Simulation summary

When Al2AsP [P3m1] (+3% biaxial strain in the (0001) plane) is calculated with MACE-MPA-0 (machine-learned potential) (remark: without LO-TO splitting), the top zone-centre optical mode is 369 cm-1.
When Cd2SSe [P4/mmm] (-1.6% uniaxial strain along [001]) is calculated with PBEsol+SOC (remark: without LO-TO splitting), the top zone-centre optical mode is 219 cm-1.
We ran PET-OMAD-S (machine-learned potential) on GaBP2 [R3m] (-1% biaxial strain in the (0001) plane) (remark: without LO-TO splitting) and found that its top zone-centre optical mode is 709 cm-1.
When Hf7Sr [Pmm2] is calculated with SevenNet-0 (machine-learned potential) (remark: doubtful: it relaxed to a cell whose proportions differ from the given one's by over 8%; without LO-TO splitting), the top zone-centre optical mode is 137 cm-1.
When PtS2 [P-3m1] (-0.8% uniaxial strain along [1-100]) is calculated with GFN1-xTB (tight binding) (remark: without LO-TO splitting), the top zone-centre optical mode is 445 cm-1. Measurements on PtS2 (P-3m1) find a highest zone-centre phonon of 343 cm⁻¹ (film, Raman).
When Hg2ZnS3 [P3m1] is calculated with Stillinger-Weber (force field) (remark: without LO-TO splitting), the top zone-centre optical mode is 445 cm-1.
When Co2P2TiZr [P-4m2] is calculated with r2SCAN (remark: without LO-TO splitting), the top zone-centre optical mode is 391 cm-1.
When gray selenium (Se) is calculated with PBEsol+D3(BJ) (remark: without LO-TO splitting), the top zone-centre optical mode is 194 cm-1. As measured, Se (P3221) has a highest zone-centre phonon of 237 cm⁻¹ (Raman-active A1 mode).
When Ge9Si [I-4m2] (+3.6% shear strain between [001] and [100]) is calculated with PBE+D3 (remark: without LO-TO splitting), the top zone-centre optical mode is 380 cm-1.
When Rb2LiBiCl6 [P4/mmm] is calculated with PET-OMat-S (machine-learned potential) (remark: without LO-TO splitting), the top zone-centre optical mode is 245 cm-1.
When GaInSb2 [P3m1] is calculated with PET-OMat-S (machine-learned potential) (remark: without LO-TO splitting), the top zone-centre optical mode is 190 cm-1.
When Hg2SSe [R-3m] is calculated with SevenNet-0 (machine-learned potential) (remark: without LO-TO splitting), the top zone-centre optical mode is 160 cm-1.
When alpha-Si2W is calculated with MACE-MPA-0 (machine-learned potential) (remark: without LO-TO splitting), the top zone-centre optical mode is 407 cm-1. Experimentally, Si2W (I4/mmm) has a highest zone-centre phonon of 450 cm⁻¹ (film, Raman scattering).
We ran PBEsol on BeZnSe2 [P3m1] (+3% shear strain between [1-100] and [0001]) (remark: without LO-TO splitting) and found that its top zone-centre optical mode is 507 cm-1.
We ran BLYP on cubic O3PbZr (remark: without LO-TO splitting) and found that its top zone-centre optical mode is 502 cm-1.
We ran r2SCAN on BiNaO6Zr2 [R3] (+2% biaxial strain in the (10-10) plane) (remark: without LO-TO splitting) and found that its top zone-centre optical mode is 763 cm-1.
When AgInCl4 [C2/m] (+1.5% biaxial strain in the (100) plane, other dimensions held) is calculated with PBE+D3(BJ) (remark: without LO-TO splitting), the top zone-centre optical mode is 276 cm-1.
We ran revPBE on an isolated sheet of MoSe2 (-1% biaxial strain in its plane) (remark: without LO-TO splitting) and found that its top zone-centre optical mode is 335 cm-1.
When Al2Ga4N3Sb3 [Cm] is calculated with PET-MAD-S 1.6 (machine-learned potential) (remark: without LO-TO splitting), the top zone-centre optical mode is 828 cm-1.
When Al2Ru [I4/mmm] (at 20 GPa) is calculated with PBE (remark: without LO-TO splitting), the top zone-centre optical mode is 494 cm-1.
We ran PBE on rock salt PbS (+3.6% shear strain between [001] and [110]) (remark: without LO-TO splitting) and found that its top zone-centre optical mode is 57 cm-1. Experiment gives unstrained PbS (Fm-3m) a highest zone-centre phonon of 65.04 cm⁻¹ (300 K, zone-centre TO phonon).
We ran LDA on Ag5NiSn2 [Pmm2] (remark: without LO-TO splitting) and found that its top zone-centre optical mode is 187 cm-1.
We ran WC on L12 Ag3Au (remark: doubtful: the pseudopotential, basis or grid may have caused an error; without LO-TO splitting) and found that its top zone-centre optical mode is 196 cm-1.
When CrLi2O4 [Cmcm] is calculated with PBEsol (remark: without LO-TO splitting), the top zone-centre optical mode is 957 cm-1.
When MgCu3O4 [P3m1] is calculated with SevenNet-0 (machine-learned potential) (remark: without LO-TO splitting), the top zone-centre optical mode is 522 cm-1.
When CsCl-type RuSc (+3% biaxial strain in the (111) plane) is calculated with r2SCAN (remark: without LO-TO splitting), the top zone-centre optical mode is 227 cm-1.
When gray tin (Sn) is calculated with LDA (remark: without LO-TO splitting), the top zone-centre optical mode is 189 cm-1. Experiment gives Sn (alpha-Sn, diamond structure, Fd-3m) a highest zone-centre phonon of 197 cm⁻¹ (film, Raman spectroscopy).
We ran SevenNet-l3i5 (machine-learned potential) on AlNbO2 [R-3m] (remark: without LO-TO splitting) and found that its top zone-centre optical mode is 796 cm-1.
When Cd4Se3Te [P3m1] (-1.5% uniaxial strain along [0001]) is calculated with PET-OMat-S+D3(BJ) (machine-learned potential) (remark: without LO-TO splitting), the top zone-centre optical mode is 194 cm-1.
We ran PET-OMat-S (machine-learned potential) on EuN2Sn [P3m1] (remark: without LO-TO splitting) and found that its top zone-centre optical mode is 577 cm-1.
When GaN2Sc [P3m1] is calculated with PBE (remark: without LO-TO splitting), the top zone-centre optical mode is 601 cm-1.
When CuKN2Pb [P-4m2] is calculated with PBE (remark: without LO-TO splitting), the top zone-centre optical mode is 320 cm-1.